DFT results

According to DFT (PBEsol), BAlAsSb in #25 (uniaxial ε_[010] = +1.5%, ε_⊥ = 0) has a density of states within about 0.2 eV of the Fermi energy of 0.073 states/eV per atom, an E_strained − E_unstrained of 2.175 meV per atom and a uniaxial stress (tension positive) of 2.362 GPa. According to DFT-LDA, rhombohedral dibismuth triselenide in #166 (+3% biaxial strain in (0001), no Poisson relaxation) has a calculated band-gap energy of 0.00 eV. Measurements on unstrained Bi2Se3 (rhombohedral tetradymite, R-3m) find a band gap of 0.22 eV (10 K, luminescence). According to AM05, diindium trioxide in #164 has a calculated band-gap energy of 0.53 eV. Experimentally, In2O3 (Ia-3) has a band gap of 2.62 eV (single crystal, indirect forbidden, optical absorption). According to DFT-LDA, calcium difluoride in #136 has an average volume per atom of 15.0 A^3/atom. In experiments on CaF2 (Fm-3m), the volume is 13.58 Å³/atom (diffraction). At the HSE06@PBE level, CaCdAsI in #25 (in the CaMgAsI lattice) shows a calculated smallest direct gap of 1.957 eV. According to DFT (PBEsol), ordered Sn0.5Ge0.5 in #186 has an energy difference ΔE with respect to the P3m1 phase of -31.35 meV per atom. At the rSCAN level, HfVSi2 in #31 shows a density of states within about 0.2 eV of the Fermi energy of 0.562 states/eV per atom. At the DFT (PBE) level, ordered V3Ge0.5Si0.5 in #200 ([001] axis strained uniaxially by +1%) shows a D_calc of 6.345 g/cm3, a mean nearest-neighbor separation of 2.391 angstrom, a shortest V nearest-neighbour distance of 2.275 angstrom, a maximum distance from V to its first-shell neighbors of 2.924 angstrom and an average transverse strain of -0.335 %.